Simulation summary

HfAlC2 (P4/mmm), -2.4% uniaxial strain along [001] / HSE / lowest Γ-point phonon frequency excluding acoustic modes (imaginary reported as negative) 196.9 cm⁻¹
NbNO (C2/m) / r²SCAN / mean nearest-neighbour (NN) distance of niobium for a coordination number of 6 2.065 Å
TiNbGaAl (Pmmm), biaxially strained by +2% in the (100) plane / GGA-PBEsol / mean atomic volume 15.9 Å³ per atom
WNi3Pt (Cm) / SCAN (remark: doubtful: it includes the strain energy of another functional's geometry) / E_form -0.20 eV atom⁻¹
V3B4 (Immm) / HSE / electronic density of states near the Fermi level (within about 0.2 eV) 0.291 states/eV per atom
GaAl3B2As6 (P3m1) / HSE / calculated minimum direct band gap 0.958 eV
W2TaB2 (P4/mbm) / SevenNet-0 (machine-learned potential) / C44 93.94 GPa / VRH Poisson's ratio 0.389 / longitudinal sound velocity vl (polycrystalline) 5.010 km/s / isotropic aggregate VS 2.138 km/s / Debye temperature from elastic constants 313.6 K
rocksaline MgMoN2, biaxially strained by +0.8% in the (11-20) plane / HSE / calculated minimum direct band gap 2.359 eV
ringwoodite (dimagnesium silicate) / AM05 / ε(0) 7.9; vs experimental value: Mg2SiO4 (forsterite, Pnma): static permittivity 6.22 (298 K)
MoNiGa (Imma) / GGA-PBEsol / lowest Γ-point phonon frequency excluding acoustic modes (imaginary reported as negative) 88.42 cm⁻¹ / electron-phonon mass enhancement parameter λ 0.342 / mean free path of electrons at room temperature 5.106 nm
Hg4ZnS5 (I-4m2), uniaxial [100] strain of +1% / Stillinger-Weber (force field) / lowest Γ-point phonon frequency excluding acoustic modes (imaginary reported as negative) 34.67 cm⁻¹
MgHgBeS3 (Imm2), biaxially strained by -3% in the (001) plane / HSE / calculated band-gap energy 2.54 eV
BaAgInSn2 (Imm2) / r2SCAN+SOC / calculated band-gap energy 0.00 eV
TiO2 (titanium(IV) oxide) (R3m), cell parameters taken from MoO2 / DFT-LDA / lowest Γ-point phonon frequency excluding acoustic modes (imaginary reported as negative) -254.9 cm⁻¹
MgZn2Se3 (Cm) / PET-MAD-S 1.6 (machine-learned potential) / B0 56 GPa
Y10PN (P2/m), biaxially strained by +3% in the (001) plane / PET-OMat-S (machine-learned potential) / lowest Γ-point phonon frequency excluding acoustic modes (imaginary reported as negative) 36.29 cm⁻¹
ZrPd2Ga (Fm-3m) / GGA-PBEsol / mean atomic volume 16.2 Å³ per atom
AlN (F-43m), +1.5% biaxial strain in the (001) plane / mBEEF / mean atomic volume 10.5 Å³ per atom; vs experimental value: unstrained AlN (P63mc): volume 10.43 Å³/atom (diffraction)
MgLu2SnO6 (R-3) / SevenNet-0 (machine-learned potential) / lowest Γ-point phonon frequency excluding acoustic modes (imaginary reported as negative) 111.4 cm⁻¹
CuCNS (P63mc), biaxially strained by +1% in the (10-10) plane / SCAN0 / calculated band-gap energy 4.12 eV; vs experimental value: unstrained CuCNS (P63mc): band gap 3.6 eV
InSiTe3 (P-31m), -2.4% uniaxial strain along [1-100], other dimensions held / HSE06+D3 / lowest Γ-point phonon frequency excluding acoustic modes (imaginary reported as negative) 34.45 cm⁻¹
Cs2RbWF6 (Fm-3m) / PET-MAD-S 1.6 (machine-learned potential) / mean atomic volume 20.5 Å³ per atom
MgIn2Se4 (magnesium indium selenide) (P-42m) / GGA-PBEsol / GH 16.19 GPa / Hill Young's modulus EH 41.68 GPa / C11 48.57 GPa / C12 32.40 GPa / C13 24.29 GPa
BaMg2O3 (Immm), at 4 GPa / GGA-PBEsol (remark: without LO-TO splitting) / highest phonon wavenumber at q = 0 (without LO–TO splitting) 548 cm⁻¹
Mg2HgZnSeTe3 (Cm) / HISS / mean atomic volume 30.8 Å³ per atom
Pd2AlGa (P4/mmm) / MS-PBEl / electronic density of states near the Fermi level (within about 0.4 eV) 0.318 states/eV per atom
TiNbMoGa (P4mm) / PET-OMat-S (machine-learned potential) / mean atomic volume 16.4 Å³ per atom
Mo2Si3C5 (R3m), -1.5% uniaxial strain along [0001] / SevenNet-l3i5 (machine-learned potential) / mean atomic volume 11.3 Å³ per atom
TiVW2N2 (Imm2) / GGA-PBEsol / lowest Γ-point phonon frequency excluding acoustic modes (imaginary reported as negative) 144.4 cm⁻¹ / electron-phonon mass enhancement parameter λ 0.453 / mean free path of electrons at room temperature 4.583 nm
Rh5Co (P4/mmm) / PET-OMat-S (machine-learned potential) / mean atomic volume 13.6 Å³ per atom
MgTa3B8 (P6/mmm) / r²SCAN / mean atomic volume 9.2 Å³ per atom
Si2Se (Cmcm), at 2 GPa / DFT-LDA / lowest Γ-point phonon frequency excluding acoustic modes (imaginary reported as negative) 55.22 cm⁻¹